Benchmark for C9H10O2 (P21)

Volume
- expt.: 9.37 Å³/atom (173 K, diffraction)
- expt.: 9.23 Å³/atom (173 K, diffraction)
- calculated, r2SCAN+rVV10: 8.8 Å³/atom